| compound | symmetry | system | method | result | measured |
|---|---|---|---|---|---|
| AuIrF7 | Imma | - | PBE | theoretical band gap 0.00 eV | - |
| U2BN2 | I4/mmm | - | r²SCAN | theoretical density 13.64 g/cm³; cohesive energy Ec 6.34 eV per atom; electronic density of states at the Fermi level N(EF) 0.938 per eV per atom | - |
| Fe2O3 | Pmn21 | - | r2SCAN+U | theoretical band gap 1.79 eV | Fe2O3 (hematite, R-3c): band gap = 2.2 eV |
| GeTa4O12 | I-4 | - | PET-MAD, Reuss's bound at 300 K (on a structure that the potential relaxed and DFT didn't) | Reuss-averaged bulk modulus BR at room temperature (ML potential) 138 GPa | - |
| RaSr2Cl6 | Immm | - | r2SCAN+rVV10 | atomic volume 30.2 A^3/atom | - |
| elpasolite K2NaCoF6 | - | spin-unpolarized | r2SCAN+U | E_f -2.77 eV per atom | - |
| alpha-cadmium(II) sulfate | - | - | PBE | atomic volume 13.1 A^3/atom | volume = 12.12 Å³/atom (diffraction) |
| Rb2Ac2SeS3 | Pm | gap: G0W0, wavelength: 589, thickness: 500 | r2SCAN+rVV10 with independent particles and G0W0's gap | independent-particle electronic dielectric constant 4.03 | - |
| EuMg2 | P6_3/mmc | - | PBE | G-modulus 19 GPa; Young's modulus E 45 GPa | - |
| Cs2BiCl5 | Cmcm | - | r2SCAN+rVV10 | net magnetization 0.00 μ_B/atom | - |
| Cs2NiAuO4 | P-1 | - | r2SCAN+U | E_f -1.10 eV per atom | - |
| Tl4AuBr3 | I-43m | - | r2SCAN+rVV10 | theoretical band gap 0.96 eV | - |
| LS2 | C222_1 | - | r2SCAN, static, by perturbation theory | static powder SHG coefficient 0.03 pm/V; largest zero-frequency second-harmonic coefficient d for co-polarized fields 0.04 pm/V | - |
| RbNbS3 | P6_3mc | - | HSEsol | net magnetization 0.00 μ_B/atom | - |
| CsTiF4 | P4/mmm | - | r2SCAN+U | net magnetization 0.00 μ_B/atom | - |
| FeRhAs | Pnma | - | r²SCAN | largest atom-resolved magnetic moment 2.92 μ_B; magnetisation μ0M 0.00 T; magnitude of the spin polarization at the Fermi level 0.0 %; energy of the lowest non-ferromagnetic order relative to the ferromagnetic state -25 meV per magnetic atom | - |
| B20 cobalt monosilicide | - | - | r²SCAN | bulk modulus 247 GPa | bulk modulus = 207 GPa |
| Sn2(BO3)Br | P321 | - | PBE | theoretical band gap 2.65 eV | - |
| silver metaborate | P2_1/c | - | r2SCAN+rVV10 | atomic volume 12.3 A^3/atom | - |
| caesium lithium sulphate | F-43m | - | r2SCAN0 | atomic volume 16.7 A^3/atom | CsLiSO4 (Pnma): volume = 16.25 Å³/atom (diffraction) |
| GeTa2MoO10 | Cm | - | r²SCAN | atomic volume 16.8 A^3/atom | - |
| Be2As2O7 | Imm2 | - | HSE06 | theoretical band gap 3.62 eV | - |
| K2OsTaO6 | P6_3/mmc | - | r²SCAN | E_f -2.19 eV per atom | - |
| TiNbPd | Pnma | - | r²SCAN | E_f -0.24 eV per atom | - |
| LuCmO3 | Cm | - | r²SCAN | theoretical band gap 3.03 eV | - |
| Hf2I3Br3 | Pmmn | - | r2SCAN+D4 | net magnetization 0.00 μ_B/atom | - |
| K4NaTlO4 | I222 | - | r²SCAN | theoretical band gap 1.91 eV | - |
| LiBe2(BO3)F2 | C2 | - | r²SCAN | atomic volume 11.5 A^3/atom | - |
| Ca4ScSbSe4 | I4/m | - | vdW-DF3-opt2 | atomic volume 25.5 A^3/atom | - |
| Na4TlF5 | R-3m | - | DD-r2SCANH with spin-orbit coupling | theoretical band gap 3.77 eV | - |
| RbFe2Cl2F5 | I4/mmm | - | r2SCAN+rVV10 | bulk modulus 32 GPa | - |
| α-pentatantalum trisilicide | - | - | r²SCAN | net magnetization 0.00 μ_B/atom | - |